Calculated properties

compound  space group  system  method  remark  result  observed
BeRbCl3  C2/m, No. 12  -  HSE06  -  computed largest gap near EF 6.881 eV; computed HOMO-LUMO gap 6.881 eV  -
wolframite-type NiMoO4  P2/c  Co substituting for Mo, 1 in 4  HSE06  -  computed largest gap near EF 0.451 eV; computed HOMO-LUMO gap 0.451 eV; total spin moment per cell 7 μ_B; largest atomic spin magnetic moment 1.598 μ_B  undoped NiMoO4 (P2/c): band gap 1.7 eV (polycrystal, 295 K, optical reflectance edge)
In3Sc3Y2N8  P-4m2, No. 115  neutral Y-on-In antisite defect (YIn) (site 3 of 3), 32-site supercell  HSE06  -  computed largest gap near EF 1.849 eV; computed HOMO-LUMO gap 1.849 eV  -
Ca4SrO5  C2/m, No. 12  S-for-O substitution (SO) (next to 4 Ca and 2 Sr), 1 out of 15  SCAN+rVV10  -  computed largest gap near EF 3.733 eV; computed HOMO-LUMO gap 3.733 eV  -
Zn3CdS2Se2  P-4m2, No. 115  N-for-S substitution (NS), 1 out of 8  PBEsol  -  computed largest gap near EF 1.109 eV; computed HOMO-LUMO gap 0.000 eV  -
MgAl2O4  Cmcm  Au substituting for Mg, 1 in 10  r2SCAN  -  computed largest gap near EF 2.875 eV; computed HOMO-LUMO gap 1.177 eV  -
rhombohedral perovskite AlBiO3  -  -  M08-HX  -  computed largest gap near EF 7.112 eV; computed HOMO-LUMO gap 7.112 eV  -
PtHf2S4Se2  P3m1, No. 156  -  MN15  -  computed largest gap near EF 2.541 eV; computed HOMO-LUMO gap 2.541 eV  -
Ga5In2P7  Cm, No. 8  -  HSE06  -  computed largest gap near EF 2.197 eV; computed HOMO-LUMO gap 2.197 eV  -
Hg2Zn3Se5  Cm  -  HSEsol  -  computed largest gap near EF 1.089 eV; computed HOMO-LUMO gap 1.089 eV  -
HgZnSSe  R3m  neutral S vacancy, 28-atom cell  mBJ  -  computed largest gap near EF 1.212 eV; computed HOMO-LUMO gap 1.212 eV  -
Al6P2As3Sb  Pmm2, No. 25  -  HSE06  -  computed largest gap near EF 1.530 eV; computed HOMO-LUMO gap 1.530 eV  -
chalcopyrite magnesium silicon phosphide  I-42d, No. 122  Mo-for-Mg substitution (MoMg), 10% Mo-doped  HISS  doubtful  computed largest gap near EF 1.329 eV  undoped MgSiP2 (chalcopyrite, I-42d): band gap 2.03 eV (298 K, pseudodirect, E perpendicular to c, photoconductivity)
AcOCl  P4/nmm  neutral Ac vacancy, 24-atom cell  PBEsol  -  computed largest gap near EF 4.032 eV; computed HOMO-LUMO gap 0.000 eV  -
Al2GaN3  P4/nmm, No. 129  -  PBE0  -  computed largest gap near EF 4.582 eV; computed HOMO-LUMO gap 4.582 eV  Al2GaN3 (alloy, P63mc): band gap 4.87 eV (film, optical transmittance and reflectance)
rocksalt zinc oxide  Fm-3m, No. 225  neutral O monovacancy (VO), 32-site supercell  mBEEF  -  computed largest gap near EF 1.755 eV; computed HOMO-LUMO gap 1.755 eV  undoped ZnO (P63mc): band gap 3.34 eV
zinc metagermanate ilmenite  -  Si-for-Zn substitution (SiZn), 1 out of 8  TM  -  computed largest gap near EF 1.904 eV; computed HOMO-LUMO gap 0.833 eV  -
RbLiAg2Br4  I222  -  HISS  -  computed largest gap near EF 3.225 eV; computed HOMO-LUMO gap 3.225 eV  -
Pb2STe  R3m, No. 160  -  HISS  -  computed largest gap near EF 1.536 eV; computed HOMO-LUMO gap 1.536 eV  -
Cd4SSe3  Amm2, No. 38  -  LDA  -  computed largest gap near EF 0.325 eV; computed HOMO-LUMO gap 0.325 eV  -
CaSrS2O8  P-3m1, No. 164  N-for-O substitution (NO) (1-fold site), 1 out of 24  HSE06  -  computed largest gap near EF 3.952 eV; computed HOMO-LUMO gap 1.966 eV; total spin moment per cell 1 μ_B; largest atomic spin magnetic moment 0.542 μ_B  -
tetragonal zircon bismuth vanadate  I4_1/amd, No. 141  In-for-vanadium substitution (In_V), 1 out of 6  HSE06  -  computed largest gap near EF 2.829 eV; computed HOMO-LUMO gap 0.029 eV  -
alpha-lithium oxide  -  Sn-for-Li substitution (SnLi), 3.12% Sn-doped  HSE06  -  computed largest gap near EF 2.504 eV; computed HOMO-LUMO gap 0.000 eV; total spin moment per cell 1 μ_B; largest atomic spin magnetic moment 0.234 μ_B  undoped Li2O (Fm-3m): optical gap 6.6 eV (optical absorption)
SnHgAg2S2Se2  C2, No. 5  Au-for-Ag substitution (AuAg), 25% Au-doped  HSE06  -  computed largest gap near EF 1.176 eV; computed HOMO-LUMO gap 1.176 eV  -
SiS  -  neutral S-on-Si antisite in a sheet, 48-atom cell  r2SCAN  -  computed largest gap near EF 0.525 eV; computed HOMO-LUMO gap 0.000 eV  -
SrAl4O7  C2/c  Cd substituting for Al (site 1 of 2), 1 in 16  DD-RSH-CAM  doubtful  computed largest gap near EF 5.694 eV  SrAl4O7 (C2/c): optical gap 5.11 eV (powder, doped with 15% Dy3+, combustion synthesis, UV absorption)
Nb2ZrMgO8  C2, No. 5  -  DD-r2SCANH  -  computed largest gap near EF 5.509 eV; computed HOMO-LUMO gap 5.509 eV  -
GaNi2AgF8  Cmmm, No. 65  neutral Ga-on-Ni antisite defect (GaNi), 24-site supercell  LDA  doubtful  computed largest gap near EF 0.257 eV  -
HgI2Cl  P1, No. 1  Te-for-I substitution (TeI) (site 3 of 4), 1 out of 16  HSE06+D3(BJ)  -  computed largest gap near EF 1.474 eV; computed HOMO-LUMO gap 1.474 eV; total spin moment per cell 1 μ_B; largest atomic spin magnetic moment 0.426 μ_B  -
Zn6CdMgS8  P-42m, No. 111  -  r2SCANh  -  computed largest gap near EF 3.256 eV; computed HOMO-LUMO gap 3.256 eV  -
ferroelectric LiTaO3  R3c  Ge substituting for O, 1 in 24  TASK  -  computed largest gap near EF 2.900 eV; computed HOMO-LUMO gap 1.140 eV  undoped LiTaO3 (R3c): band gap 4.7 eV
In2MnTeO8  Cmmm  Cd substituting for In, 1 in 4  HISS  -  computed largest gap near EF 1.832 eV; computed HOMO-LUMO gap 0.000 eV; total spin moment per cell 5 μ_B; largest atomic spin magnetic moment 2.832 μ_B  -